First-principles data

- PdSbAs₂ (C2/m, monoclinic): r2SCAN meta-GGA volume 20.9 Å³ per atom
- MgWTe₃O₁₂ (P2, monoclinic): r2SCAN meta-GGA volume 13.6 Å³ per atom
- Y₃Pd₄Si₄ (Immm, orthorhombic): r2SCAN meta-GGA volume 17.8 Å³ per atom
- PuRhHg (Cmcm, orthorhombic): r2SCAN meta-GGA volume 21.8 Å³ per atom
- Mn₂PtTe₆ (P3̄1m, trigonal): r²SCAN+rVV10 volume 26.1 Å³ per atom
- PbReO4Cl (C2/m): r²SCAN+rVV10 volume 20.9 Å³ per atom [experimental value: PbReO4Cl (Pmn21): volume 17.10 Å³/atom (173 K, diffraction)]
- LaFeAl₉ (P6₃/mmc, hexagonal): r2SCAN meta-GGA volume 17.5 Å³ per atom
- CaAuIn (Pnma, orthorhombic): r2SCAN meta-GGA volume 23.9 Å³ per atom [experimental value: volume 23.72 Å³/atom (diffraction)]